First-principles data

With r2SCAN, we obtain for HfGeO4 (Pmn21) a volume per atom of 10.9 Å³/atom. Experiment gives HfGeO4 (I41/a) a volume of 10.34 Å³/atom (diffraction).